Simulation summary

According to PBEsol, Reuss's bound at 300 K, AlB2-type lutetium diboride (P6/mmm) has a Reuss-averaged bulk modulus at 300 K (PBEsol) of 180.5 GPa.
At the PBEsol, Reuss's bound at 300 K level, DyMg5CuAg3 (R3m) shows a Reuss-averaged bulk modulus at 300 K (PBEsol) of 56.6 GPa.
According to PBEsol, Reuss's bound at 300 K, Sm3InC (Pm-3m) has a Reuss-averaged bulk modulus at 300 K (PBEsol) of 72 GPa.
At the PBEsol, Reuss's bound at 300 K level, MoMnB2 (Amm2) shows a Reuss-averaged bulk modulus at 300 K (PBEsol) of 279.9 GPa.
According to PBEsol, Reuss's bound at 300 K, YbAg5 (F-43m) has a Reuss-averaged bulk modulus at 300 K (PBEsol) of 83.4 GPa.
At the PBEsol, Reuss's bound at 300 K level, DyCu4In (F-43m) shows a Reuss-averaged bulk modulus at 300 K (PBEsol) of 114.1 GPa.
At the PBEsol, Reuss's bound at 300 K level, Zr5AlSn3 (P63/mcm) shows a Reuss-averaged bulk modulus at 300 K (PBEsol) of 112.2 GPa.
At the PBEsol, Reuss's bound at 300 K level, YZn4Al4P8 (P-3m1) shows a Reuss-averaged bulk modulus at 300 K (PBEsol) of 81.3 GPa.
According to PBEsol, Reuss's bound at 300 K, cubic perovskite RbPaO3 has a Reuss-averaged bulk modulus at 300 K (PBEsol) of 139 GPa.
At the PBEsol, Reuss's bound at 300 K level, Yb3Rh3Ga8 (Immm) shows a Reuss-averaged bulk modulus at 300 K (PBEsol) of 86.9 GPa.
According to PBEsol, Reuss's bound at 300 K, NbP4 (C2/c) has a Reuss-averaged bulk modulus at 300 K (PBEsol) of 123 GPa.
At the PBEsol, Reuss's bound at 300 K level, LaRh (Pm-3m) shows a Reuss-averaged bulk modulus at 300 K (PBEsol) of 93.6 GPa.
According to PBEsol, Reuss's bound at 300 K, SrCdBiH (P-3m1) has a Reuss-averaged bulk modulus at 300 K (PBEsol) of 32.7 GPa.
According to PBEsol, Reuss's bound at 300 K, YRuSi (Pnma) has a Reuss-averaged bulk modulus at 300 K (PBEsol) of 137.3 GPa.
At the PBEsol, Reuss's bound at 300 K level, Pr2MgAu4Hg2 (R-3m) shows a Reuss-averaged bulk modulus at 300 K (PBEsol) of 84.7 GPa.
According to PBEsol, Reuss's bound at 300 K, AlB2-type magnesium diboride (P6/mmm) has a Reuss-averaged bulk modulus at 300 K (PBEsol) of 139.8 GPa. In the lab, it shows a bulk modulus of 143.9 GPa (ceramic, resonant ultrasound spectroscopy).
At the PBEsol, Reuss's bound at 300 K level, rock-salt scandium phosphide shows a Reuss-averaged bulk modulus at 300 K (PBEsol) of 100.5 GPa.
At the PBEsol, Reuss's bound at 300 K level, Zr2RuSi2 (P4/mbm) shows a Reuss-averaged bulk modulus at 300 K (PBEsol) of 175.2 GPa.
At the PBEsol, Reuss's bound at 300 K level, anti-CdI2-type tantalum hemicarbide shows a Reuss-averaged bulk modulus at 300 K (PBEsol) of 266 GPa.
According to PBEsol, Reuss's bound at 300 K, DyTl3 (Pm-3m) has a Reuss-averaged bulk modulus at 300 K (PBEsol) of 53 GPa.
According to PBEsol, Reuss's bound at 300 K, TbPdP (P63/mmc) has a Reuss-averaged bulk modulus at 300 K (PBEsol) of 117 GPa.
At the PBEsol, Reuss's bound at 300 K level, LiNi2Ga3 (Immm) shows a Reuss-averaged bulk modulus at 300 K (PBEsol) of 111.7 GPa.
At the PBEsol, Reuss's bound at 300 K level, Zr5SiSb3 (P63/mcm) shows a Reuss-averaged bulk modulus at 300 K (PBEsol) of 122.1 GPa.
At the PBEsol, Reuss's bound at 300 K level, SrOs4Sb12 (Im-3) shows a Reuss-averaged bulk modulus at 300 K (PBEsol) of 104.2 GPa.